cubic cadmium thioindate
functional: BLYP
remark: of the electrons alone, at long wavelengths
refractive index: 2.80
birefringence: 0.000
measured: refractive index = 2.55